Calculated properties

DFT (PBE) predicts that TaSbO5 (I4mm) has an average electron effective mass of 0.94 m_e.
DFT (PBE) gives CsCl-type RuSi (Pm-3m) (+2% biaxial strain in the (001) plane) (remark: doubtful) an average DOS within approximately ±0.2 eV of the Fermi level of 0.143 states/eV per atom.
MACE-MPA-0 (machine-learned potential) predicts that Pt2Si3 (P63/mmc) ((0001) in-plane biaxial strain of -2.25%, no out-of-plane cell relaxation) (remark: without LO-TO splitting) has a maximum zone-center phonon frequency (no LO-TO splitting) of 359 cm-1.
DFT (PBE) predicts that a two-dimensional structure of TlBr (thallium(I) bromide) has a computed band gap of 3.0 eV.
r2SCAN meta-GGA predicts that Ga5NP3As (Imm2) has a directional harmonic mean hole mass ⟨1/mh*⟩⁻¹ of 0.204 m_e, an isotropic shear modulus μ (Hill approximation) of 59.85 GPa, an isotropic Young's modulus in the Voigt–Reuss–Hill (VRH) scheme of 148.6 GPa, a ν_VRH of 0.242 and a calculated Vickers hardness (empirical relation) of 9.037 GPa.
DFT (PBEsol) predicts that TiW (Cmmm) has a maximum distance from Ti to its first-shell neighbors of 2.752 Å.
vdW-DF-C09 gives MgSiN2 (magnesium silicon nitride) (P3m1) (remark: without LO-TO splitting) a maximum zone-center phonon frequency (no LO-TO splitting) of 1029 cm-1. In the lab, MgSiN2 (wurtzite-derived orthorhombic, Pna21) shows a highest zone-centre phonon of 1026 cm⁻¹ (powder, Raman).
MACE-MPA-0 (machine-learned potential) gives ε-silver vanadium oxide (+3% axial strain in the [001] direction) a volume per atom of 13 Å^3/atom. Measurements on unstrained Ag2V4O11 (C2/m) find a volume of 12.13 Å³/atom (diffraction).
PET-MAD-S 1.6 (machine-learned potential) gives Ru2CoIrSi8 (R3m) a volume per atom of 14 Å^3/atom.
DFT (PBE) predicts that LuPb2TaO6 (R3) has a volume per atom of 16 Å^3/atom.
SCAN gives W3MoSi8 (C2/m) a computed band gap of 0.0 eV.
DFT (PBEsol) predicts that Ag4AsH (R-3m) has a density ρ of 9.186 g/cm³, an average distance from each atom to its closest neighbor of 2.234 Å, a lattice parameter a of 4.638 Å, a c-axis lattice parameter of 14.77 Å and a H-site bond length averaged over the 2 nearest neighbours of 1.744 Å.
DFT (PBE) predicts that LiPSe2 (Cc) (biaxially strained by +2.4% in the (100) plane) has a directional harmonic mean hole mass ⟨1/mh*⟩⁻¹ of 0.708 m_e, an elastic strain energy of 3.890 meV/atom and a direction-averaged in-plane stress σip (positive for tension) of 1.143 GPa.
DFT (PBEsol) gives a two-dimensional structure of Ti3S5Se an electron work function of 5.7 eV.
DFT (PBEsol) predicts that baddeleyite-type TiO2 (P21/c) (at 4 GPa) has an average electron effective mass of 1.62 m_e. As measured, TiO2 (anatase, I41/amd) at ambient pressure has an electron mass of 1 m_e (single crystal).
PET-MAD-S 1.6 (machine-learned potential) predicts that TiCrC2 (R-3m) has a volume per atom of 9 Å^3/atom.
DFT (PBEsol) gives CuAu-ordered GaInP2 (biaxially strained by +0.8% in the (001) plane) (remark: doubtful) an εs of 14.
MACE-MPA-0 (machine-learned potential) predicts that HfZrNb2O8 (Pm) has a volume per atom of 11 Å^3/atom.
DFT (PBEsol) predicts that ScNbO4 (P-4m2) (at 3 GPa) has a computed direct band gap of 2.211 eV. Measurements on ScNbO4 (P2/c) find an optical gap of 4.8 eV (from a fit with excitons, not a Tauc plot, at room temperature, by diffuse reflectance, on a powder).
HSE06 hybrid DFT gives a two-dimensional structure of TiSeTe (remark: doubtful: this k-mesh is coarse for a metal) an electron work function of 4.8 eV.
DFT (PBEsol) predicts that AlInGa2O6 (P-3m1) has an average electron effective mass of 0.24 m_e.
DFT (PBE) gives Pt2Ni2GeSi3 (Pm) a d_min(Ni–first shell) of 2.312 Å and a maximum distance from Ni to its first-shell neighbors of 2.927 Å.
DFT-LDA predicts that Ni3Cu3Sn2 (Pm) has an average DOS within approximately ±0.2 eV of the Fermi level of 0.455 states/eV per atom.
r2SCAN meta-GGA predicts that In3GaSbAs3 (Pmm2) (+2% biaxial strain in the (001) plane) has a lattice parameter a of 4.396 Å, a b-axis lattice constant of 4.422 Å, a c-axis lattice parameter of 12.00 Å, a density ρ of 5.415 g/cm³, an average distance from each atom to its closest neighbor of 2.636 Å and a d_min(As–first shell) of 2.557 Å.
DFT (PBEsol) predicts that Hf2Zr3N5 (R-3m) has a volume per atom of 12 Å^3/atom.
DFT-LDA gives GaAuSb (P4/nmm) a volume per atom of 23 Å^3/atom.
DFT (PBEsol) predicts that W2GeSi3 (Cmmm) (5 GPa) has a volume per atom of 13 Å^3/atom.
SCAN gives CoNi3Si8 (Cmmm) (remark: doubtful: it includes the strain energy of another functional's geometry) a ΔEf of -0.4 eV per atom.
SevenNet-l3i5 (machine-learned potential) predicts that AuBiTe4 (P2/m) has a volume per atom of 33 Å^3/atom.
PET-MAD-S 1.6 (machine-learned potential) gives HgZnSeTe (P3m1) a lowest optical-branch frequency at the BZ center (negative for an imaginary mode) of 32.75 cm-1.
DFT (PBEsol) predicts that Al3Cu2 (P-3m1) has a ΔEf of -0.2 eV per atom.
PBE+D3(BJ) gives gallium antimonide-I (remark: doubtful: so small a gap may close between the k-points) a computed band gap of 0.1 eV. In the lab, GaSb (F-43m) shows a band gap of 0.7 eV (cubic, 300 K).